First-principles data

Crystal; Space group; Case; Theory; Calculated minimum direct band gap [eV]; experiment
aluminium chloride; C2/m; free-standing 2D crystal, 2 layers; r2SCAN+D4; 6.132; -
ordered ZnS0.25Se0.25Te0.5; Cm; -; HSE06@PBE; 1.766; -
Mg3Zn2O5; Immm; -; DFT-PBEsol; 2.936; -
NaLaOSe; R3m; (11-20) face, 16.0 Å film; PBE0@PBE; 3.246; -
rutile SnO2; P42/mnm; (001) surface, 8.0 Å film; vdW-DF-cx; 0.390; bulk SnO2 (rutile, P42/mnm): band gap 3.7 eV
Sb2STe2; R3m; free-standing 2D crystal, 2 layers; PBE+D3(BJ); 0.371; -
K2HgO2; I4/mmm; (100) surface, 5.8 Å film; HSE06@PBE; 1.911; -
SnSi2; I-4m2; (100) surface, 8.3 Å film, hydrogen-capped; SCAN; 1.038; -
zinc-blende magnesia; -; (110) face, 6.5 Å film; HSE06@PBE; 4.641; bulk MgO (rocksalt, Fm-3m): band gap 7.5 eV (direct)
ordered PbS0.5Se0.5; R-3m; (11-20) face, 8.5 Å film; HSE06@PBE; 1.760; bulk PbS0.5Se0.5 (alloy, Fm-3m): band gap 0.33 eV (300 K)
germanium-I; -; (001) face, 7.1 Å film, hydrogen-capped; DFT-PBE; 1.508; -
BiSbTe3; R3m; free-standing 2D crystal, 2 layers; HSE06+D3(BJ); 0.729; -